Compound, Symmetry, Case, observed, Theory, Remark, Result
SnMoS2Se2, "Cm, #8", -, -, rVV10, -, atomic volume 24 A^3/atom
TaSi4C3Ge2, "R3m, #160", -, -, GFN1-xTB (tight binding), -, atomic volume 15 A^3/atom
HfTiSi8C10, Cm, -, -, GFN1-xTB (tight binding), -, theoretical energy band gap 0.8 eV
KLaBiTaO6, P4mm, -, -, PET-OMat-S (machine-learned potential), doubtful: this method may have relaxed the cell to another structure than the given one, atomic volume 16 A^3/atom
CoSi2, "P-3m1, #164", -, -, WC, -, electronic DOS in a window of about ±0.2 eV centered on the Fermi energy 0.558 states/eV per atom
FePtNi6, P4/mmm, -, -, DFT-PBE, doubtful: it includes the strain energy of another functional's geometry, formation energy -0.1 eV per atom
PbSrZrSnO6, "P4/mmm, #123", -, -, DFT-PBEsol, -, formation energy -2.4 eV per atom
Al3B5N8, "C2, #5", -, -, HSE06@PBE, -, theoretical energy band gap 4.4 eV
HfNbN2, "Cm, #8", +1% biaxial strain in the (001) plane, -, DFT-PBEsol, -, atomic volume 11 A^3/atom
Pb2TiSnO6, Fm-3m, "+3% uniaxial strain along [001], other dimensions held", -, DFT-PBE, -, theoretical energy band gap 2.3 eV
rutile (TiO2), -, "+2% uniaxial strain along [001], other dimensions held", "unstrained TiO2 (rutile, P42/mnm): smallest direct gap = 3.2 eV", DFT-HSE06, -, theoretical minimum vertical band gap 3.261 eV
CoNiSi2, "Pmn21, #31", -, -, DFT (LDA), -, electronic DOS in a window of about ±0.2 eV centered on the Fermi energy 0.326 states/eV per atom
HfMoSi, "Pnma, #62", -, -, DFT-PBE, doubtful: it includes the strain energy of another functional's geometry, formation energy -0.7 eV per atom
Ru8SiGe3, "P-6m2, #187", -, -, DFT-PBE, "doubtful: the average over energy may be far from the value at the Fermi level itself, and can even change the other way", electronic DOS in a window of about ±0.4 eV centered on the Fermi energy 1.212 states/eV per atom
PdNiGe, P4/nmm, -, -, DFT-PBEsol, -, atomic volume 13 A^3/atom
Na3Li3P2, "P3m1, #156", -, -, DFT-PBE, -, hole conductivity effective mass (directional harmonic mean) 0.483 mₑ; C11 40.76 GPa; C12 41.25 GPa; C13 8.15 GPa; C33 75.80 GPa
CdHg2SeTe2, "P3m1, #156", +3.6% shear strain between [1-100] and [11-20], -, DFT-PBE, -, lowest ω_opt(Γ) (< 0 if imaginary) 19.84 1/cm
CrB-type SrSi, -, -, volume = 27.64 Å³/atom (diffraction), PET-OMAD-S (machine-learned potential), -, atomic volume 27 A^3/atom
monoclinic Gd2O3, -, -3.6% biaxial strain in the (001) plane, unstrained Gd2O3 (Ia-3): volume = 15.70 Å³/atom (diffraction), CHGNet 0.3.0 (machine-learned potential), -, atomic volume 14 A^3/atom
TaNbN2, Ama2, -0.8% biaxial strain in the (100) plane, -, MACE-MPA-0 (machine-learned potential), -, atomic volume 11 A^3/atom
MoCoNi, P3m1, -, -, DFT-r2SCAN, doubtful, magnetic moment 0.7 μB/atom
YInAl2N4, P2/m, -, -, DFT (LDA), -, atomic volume 11 A^3/atom
ScMg2Se3F, "P-6m2, #187", +3% biaxial strain in the (0001) plane, -, DFT-PBE, -, atomic volume 20 A^3/atom
Li2N3, "C2/m, #12", -, -, PBE+D3(BJ), -, lattice parameter along the a axis 5.209 Å; lattice parameter b 11.64 Å; unit cell dimension c 3.298 Å; density ρ 2.117 g/cc; mean nearest-neighbour distance 1.605 Å; conventional-cell β 118.7 deg